DFT results

Pt<sub>2</sub>Mg<sub>3</sub>Ag<sub>3</sub> (space group R-3m, #166), 2 + 2 superlattice; PBEsol (remark: doubtful); electronic DOS in a window of about ±0.4 eV centered on the Fermi energy: 0.330 states/eV per atom
Hf<sub>3</sub>Sn (space group Pm-3n, #223); HSE06; electronic DOS in a window of about ±0.4 eV centered on the Fermi energy: 0.920 states/eV per atom
Mo<sub>4</sub>Fe (space group I4/m, #87); r²SCAN (remark: doubtful: it includes the strain energy of another functional's geometry); formation energy per atom: 0.14 eV per atom
ZrMoMgC (space group P6<sub>3</sub>mc, #186); PET-OMat-S (machine-learned potential); shear modulus (VRH average): 51.49 GPa; E<sub>Hill</sub>: 130.8 GPa; elastic stiffness constant C<sub>11</sub>: 176.5 GPa; elastic stiffness constant C<sub>12</sub>: 50.08 GPa; elastic stiffness constant C<sub>13</sub>: 62.22 GPa; elastic stiffness constant C<sub>33</sub>: 150.6 GPa
WC-type RuC; r²SCAN; formation energy per atom: 0.56 eV per atom
Ni<sub>2</sub>Al (space group I4/mcm, #140); r²SCAN; volumetric mass density: 6.716 g/cc; average distance from each atom to its closest neighbor: 2.345 Å; a-axis length: 5.352 Å; cell length c: 4.985 Å; Ni–neighbour distance averaged over the 15 closest atoms: 2.736 Å
BaSrAg<sub>4</sub>Pd<sub>2</sub> (space group Amm2, #38), 1 + 1 superlattice; r²SCAN; electronic DOS in a window of about ±0.4 eV centered on the Fermi energy: 0.348 states/eV per atom
ZnCdC2N4 (space group R-3m), 2 + 2 superlattice; r²SCAN; theoretical energy band gap: 2.68 eV
GaInO<sub>2</sub> (space group R-3m, #166); r²SCAN; volumetric mass density: 6.330 g/cc; average distance from each atom to its closest neighbor: 2.076 Å; a-axis length: 3.220 Å; cell length c: 18.97 Å; In–neighbour distance averaged over the 6 closest atoms: 2.169 Å
Ag<sub>2</sub>O<sub>3</sub> (space group Fdd2, #43); mBJ; theoretical energy band gap: 1.18 eV
CsGdSeS (space group P2/m, #10), 1 + 1 superlattice; PBEsol (remark: doubtful); electron band mass: 0.43 m_e
PtGaSi (space group P4/nmm, #129); LDA+SOC; electronic DOS in a window of about ±0.4 eV centered on the Fermi energy: 0.321 states/eV per atom
MgZnSbN<sub>3</sub> (space group Cm, #8), 2 + 2 superlattice; HSE06; atomic volume: 13.2 Å³ per atom
ZrTiMn4 (space group F-43m); r²SCAN (remark: doubtful); formation energy per atom: -0.04 eV per atom
A15 Nb3Pt (space group Pm-3n); r²SCAN; atomic volume: 17.3 Å³ per atom [experiment: volume = 17.13 Å³/atom (diffraction)]
CoAgCu<sub>4</sub> (space group Amm2, #38), 1 + 1 superlattice; HSE06; theoretical energy band gap: 0.00 eV
HfSc<sub>2</sub>Cu (space group P4/mmm, #123); PBEsol; formation energy per atom: -0.11 eV per atom
Sc2CoNiZn2 (space group Pmma), 1 + 1 superlattice; r²SCAN; atomic volume: 14.8 Å³ per atom
Ga<sub>2</sub>PAs (space group Cm, #8); r²SCAN; formation energy per atom: -0.47 eV per atom
TiPd<sub>2</sub>Al (space group P6<sub>3</sub>/mmc, #194); PET-OMAD-S (machine-learned potential); atomic volume: 15.6 Å³ per atom
InSH (space group Pm, #6); HSE06+D3; electron band mass: 0.32 m_e
D022 NbAl<sub>3</sub>; PBEsol; electronic DOS in a window of about ±0.4 eV centered on the Fermi energy: 0.180 states/eV per atom
Sc<sub>4</sub>Mn<sub>2</sub>Fe<sub>2</sub>Si<sub>3</sub>Ge (space group Pm, #6), 2 + 2 superlattice; r2SCAN+rVV10; magnetic moment: 0.97 μB/atom
Ti<sub>2</sub>AgAu (space group Pmm2, #25), 1 + 1 superlattice; LDA (remark: doubtful: it includes the strain energy of another functional's geometry); formation energy per atom: -0.16 eV per atom
RuBC (space group Pmm2), 1 + 1 superlattice; HSE06 (remark: doubtful: it includes the strain energy of another functional's geometry); formation energy per atom: 0.38 eV per atom
BaCuAs (space group Cmcm, #63); r²SCAN; a-axis length: 4.897 Å; lattice parameter b: 14.70 Å; cell length c: 4.928 Å; volumetric mass density: 5.164 g/cc; average distance from each atom to its closest neighbor: 2.635 Å; Cu–neighbour distance averaged over the 4 closest atoms: 2.388 Å
ordered Ag₂SiTe₀.₅S₀.₅Se₂ (space group Pmc2₁, #26), (2,2) superlattice; PBEsol (remark: doubtful: the gap is so narrow that the bands may be inverted); direction-averaged hole mass m<sub>h</sub> (harmonic mean): 0.533 m_e
Nb2B3 (space group Cmcm); optPBE-vdW; electronic DOS in a window of about ±0.4 eV centered on the Fermi energy: 0.283 states/eV per atom
LaNiGe<sub>2</sub> (space group Cmcm, #63); PBEsol; formation energy per atom: -0.83 eV per atom
SrCaMo2O8 (space group P-1), 2 + 2 superlattice; r²SCAN; Ca–neighbour distance averaged over the 8 closest atoms: 2.498 Å
Co3Al (space group Fm-3m); PBEsol; volumetric mass density: 7.651 g/cc; average distance from each atom to its closest neighbor: 2.431 Å; a-axis length: 5.614 Å; Al–neighbour distance averaged over the 12 closest atoms: 2.556 Å
TiFe<sub>2</sub>Ga (space group P4/mmm, #123); PET-OMat-S (machine-learned potential); elastic stiffness constant C<sub>44</sub>: 82.96 GPa; maximum zone-centre phonon frequency ω<sub>max</sub> of the modelled cell: 285.6 cm^-1; ν<sub>VRH</sub>: 0.263; polycrystalline longitudinal sound velocity: 5.850 km/s; polycrystalline shear wave velocity: 3.316 km/s; elastic Debye temperature θ<sub>D</sub>: 472.4 K